According to vdW-DF-cx, HoPt3 (space group Pm-3m) has a formation enthalpy of -1.07 eV per atom.
According to AM05, L21 AlNbNi2 has a formation enthalpy of -0.45 eV per atom.
According to GGA-PBEsol, monoclinic AsRb3S11Ta2 (space group Cc) has a formation enthalpy of -0.87 eV per atom.
According to HSE06, cubic NdPt2 (space group Fd-3m) has a formation enthalpy of -1.17 eV per atom. Measurements on it find a formation enthalpy of -293.8 kJ/mol (powder, direct synthesis calorimetry).
According to vdW-DF2, AgTe (space group Pnma) (remark: it relaxed far from the starting structure) has a formation enthalpy of -0.05 eV per atom.
At the HSE06+D3 level, rock salt IRb shows a formation enthalpy of -1.69 eV per atom. In the lab, it shows a formation enthalpy of -330 kJ/mol (298 K, thermochemical table).
At the optB88-vdW level, trirutile-type NiO6Ta2 shows a formation enthalpy of -2.62 eV per atom.
At the r2SCAN-L level, tetragonal PbTe3Tl4 (space group I4/mcm) shows a formation enthalpy of -0.42 eV per atom.